DFT results

1. Cl6Hf2Li [P-31m], at a pressure of 1.5 GPa: HISS volume 20.8 Å³ per atom
2. Ge2Ta2W [P4/mbm], -1.5% (001) biaxial strain: DFT-PBEsol density of states within about 0.2 eV of the Fermi level 0.526 states/eV per atom, energy relative to the unstrained cell 7.993 meV/atom, mean in-plane stress, positive in tension -5.282 GPa
3. Al7As3Bi2P2 [R3m], +0.8% (0001) biaxial strain: DFT (r2SCAN) (remark: doubtful: the gap is so narrow that the bands may be crossed or inverted) calculated band gap 0.13 eV
4. NiPt2Ru3 [C2/m]: LDA+SOC calculated band gap 0.00 eV
5. ordered CaTe0.8Se0.2 [C2/m]: DFT (LDA) (remark: doubtful: it includes the strain energy of another functional's geometry) formation energy -1.83 eV per atom
6. B2K4LiNaP4 [Cm], at a pressure of 3 GPa: r²SCANh onset of strong absorption (10 per μm) 3.109 eV, reflectance at 589 nm 17.74 %, refractive index at 589 nm 2.455, extinction coefficient at 589 nm 0.000, refractive index at 193 nm 1.963, extinction coefficient at 193 nm 1.161
7. C34H42N6NiS4 [P-1], at a pressure of 1 GPa: r²SCAN+rVV10 volume 9.2 Å³ per atom [experimental value: C34H42N6NiS4 (P-1) at ambient pressure: volume 10.96 Å³/atom (296 K, diffraction)]
8. CaMgP4Pb2 [Aem2]: MACE-MPA-0 (machine-learned potential) shear modulus (Hill average) 6.42 GPa, Young's modulus (Hill average) 18.37 GPa, highest zone-centre vibration of the computed cell 308.6 cm⁻¹, energy relative to the I-4 order 12.13 meV/atom, Poisson's ratio (Hill average) 0.431, longitudinal speed of sound in a polycrystal 3.511 km/s
9. AgAl2CuS3Te [Pm]: DFT (LDA) (remark: doubtful: the gap is so narrow that the bands may be inverted) hole mass (harmonic mean over directions) 0.678 m_e
10. AlGa3InSb5 [Cm], [1-100] axis strained uniaxially by +3%: DFT (LDA) volume 29.8 Å³ per atom
11. In2GaAs3 [C2/m], -2% biaxial strain in the (001) plane: DFT (r2SCAN) volume 22.1 Å³ per atom
12. Co3Ni [P-6m2]: AM05 calculated band gap 0.00 eV
13. CoFeNiPd [P2/m]: SevenNet-0 (machine-learned potential) (remark: without LO-TO splitting) highest zone-center phonon frequency 258 cm⁻¹
14. Nb5RuGe2 [P-4m2]: MACE-MPA-0 (machine-learned potential) elastic constant C44 57.52 GPa, Poisson's ratio (Hill average) 0.339, longitudinal speed of sound in a polycrystal 5.730 km/s, transverse speed of sound in a polycrystal 2.831 km/s, elastic Debye temperature 371.6 K
15. Hg2Se3Sn5Te4 [Imm2]: WC density of states within about 0.4 eV of the Fermi level 0.338 states/eV per atom
16. Sc3Ru4Zn [R-3m]: PET-OMat-S (machine-learned potential) (remark: without LO-TO splitting) highest zone-center phonon frequency 247 cm⁻¹